DFT results

| Formula | Symmetry | Case | Method | Remark | Result | measured |
|---|---|---|---|---|---|---|
| Li₂TaNbO₆ | #146 | Sn_Ta center, 1 in every 4 substituted | r2SCAN | - | total spin magnetic moment of the cell 1 Bohr magnetons; largest single-site spin moment (m_max) 0.199 Bohr magnetons | - |
| zinc-blende gallium monophosphide(110) surface | - | t_film = 11.7 Å | PBE | - | VBM depth below vacuum 5.3 eV | ionisation energy = 6.01 eV ((110) face) |
| WMoS2Se2 | Pm | sheet, 2 layers | PBE+D3(BJ) | doubtful | conduction band minimum below the vacuum level 5.0 eV | - |
| Sc₃Al₂N₅ | #12 | neutral Va_N center (next to 1 Al and 5 Sc), 30-atom supercell, referenced to the pure elements | PET-MAD-S 1.6 (machine-learned potential) | - | ΔEf 4.6 eV | - |
| HfWTe₈ | #89 | - | PBEsol | - | K0 39 GPa | - |
| LaNiZnSi(100) surface | #65 | t_film = 6.2 Å | r2SCAN | - | electronic density of states near the Fermi level (within about 0.2 eV) 0.603 states/eV per atom | - |
| tetragonal copper monoiodide | - | two-dimensional crystal, thickness of 3 layers | LDA | - | VBM depth below vacuum 4.8 eV | CuI (F-43m): ionisation energy = 6 eV (photoemission threshold) |
| Sn₂SiGeO₈ | #71 | - | r2SCAN | - | theoretical largest gap near EF 2.279 eV; theoretical HOMO-LUMO gap 2.279 eV | - |
| KNi₂Se₂ | #139 | - | PET-MAD-S 1.6 (machine-learned potential) | - | V/N 20 Å³ per atom | volume = 20.49 Å³/atom (diffraction) |
| boron antimonide(110) surface | #216 | t_film = 9.2 Å | WC | doubtful: the gap is so narrow that the bands may be crossed or inverted | theoretical electronic band gap 0.1 eV | - |
| NbSiC2 | P3m1 | (11-20) surface, 4.8 Å film | PBEsol | - | theoretical electronic band gap 0.0 eV | - |
| In₃Al₂As₄Sb(112̄0) surface | #160 | t_film = 8.6 Å | PBE | - | conduction band minimum below the vacuum level 3.9 eV | - |
| silicon(IV) oxide | #198 | neutral Va_O center (site 2 of 2), cell size N_atoms = 24 | r2SCAN | - | mean radial displacement of the defect's first coordination shell (positive outward) -0.358 Å | - |
| TiMo | - | (010) film, about 9 Å thick ({110} on the underlying cubic axes), with Cu for the outermost Ti | LDA | - | workfunction 4.6 eV | - |
| zinc tin diarsenide | #115 | Au_Zn center, 1 in every 8 substituted | PBE | - | unit-cell edge length a 4.223 Å; lattice constant c 5.920 Å; average nearest-neighbor distance at the 4-coordinate dopant site 2.528 Å; change in average atomic volume 0.572 % | - |
| SnCuO₂ | #6 | neutral Va_Cu center (site 1 of 3), cell size N_atoms = 24 | WC | doubtful: the average over energy may be far from the value at the Fermi level itself, and can even change the other way | electronic density of states near the Fermi level (within about 0.4 eV) 0.412 states/eV per atom | - |
| KNbO3 | Amm2 | neutral H interstitial, 30-atom cell, from the pure elements | r2SCAN | doubtful | ΔEf 0.7 eV | - |
| β-copper monochloride(112̄0) surface | - | t_film = 7.4 Å | LDA | - | surface formation energy 0.2 J/m2 | - |
| lithium zinc phosphide | - | (110) thin film, thickness of about 8 Å, with substitution of the outermost Li by Ag | PBEsol | - | conduction band minimum below the vacuum level 4.0 eV | - |
| Fe₂CoAg(110) surface | #47 | t_film = 8.6 Å | PBEsol | - | net spin moment 1.8 μ_B/atom | - |
| 2H-tantalum disulphide | #194 | two-dimensional crystal, 1L nanosheet | PBE+D3(BJ) | - | workfunction 5.9 eV | TaS2 (P63/mmc): work function = 5.6 eV |
| chalcostibite copper antimony disulphide | - | - | PBE | - | theoretical lowest direct bandgap 0.849 eV | smallest direct gap = 1.45 eV (powder, diffuse reflectance) |
| TiIrSi₂(100) surface | #11 | t_film = 9.2 Å | LDA | - | electronic density of states near the Fermi level (within about 0.2 eV) 0.675 states/eV per atom | - |
| GeSSe | #164 | - | r2SCAN+D3(BJ) | - | unit-cell edge length a 3.500 Å; lattice constant c 12.03 Å | - |
| HfPdBi | I4mm | neutral Bi-on-Hf antisite, 27-atom cell | PBE | - | electronic density of states near the Fermi level (within about 0.4 eV) 0.586 states/eV per atom | - |
| Nb3Mo4 | C2/m | (001) surface, 21.3 Å film | PBE | - | surface formation energy 2.9 J/m2 | - |
| TaWSe₄ | #12 | two-dimensional crystal, 1L nanosheet | PBE+D3(BJ) | - | workfunction 5.3 eV | - |
| magnesium titanium trioxide | #12 | P_O center (3-fold site), 1 in every 18 substituted | HSE03 | - | theoretical largest gap near EF 1.894 eV; theoretical HOMO-LUMO gap 0.703 eV; total spin magnetic moment of the cell 1 Bohr magnetons; largest single-site spin moment (m_max) 0.670 Bohr magnetons | undoped MgTiO3 (geikielite, R-3): band gap = 3.7 eV |
| tetragonal BaNi2As2 | I4/mmm | (101) surface, 11.6 Å film | PBEsol | - | workfunction 4.2 eV | - |
| InGaN2 | Pmn21 | (100) surface, 10.2 Å film | PBE | - | surface formation energy 1.2 J/m2 | - |
| CsRbH₂(112̄0) surface | #166 | t_film = 6.4 Å | PBEsol | - | surface formation energy 0.3 J/m2 | - |
| hexagonal close-packed iridium(101̄0) surface | - | t_film = 7.1 Å | r2SCAN+rVV10 | doubtful: it includes the strain energy of another functional's geometry | surface formation energy 2.8 J/m2 | - |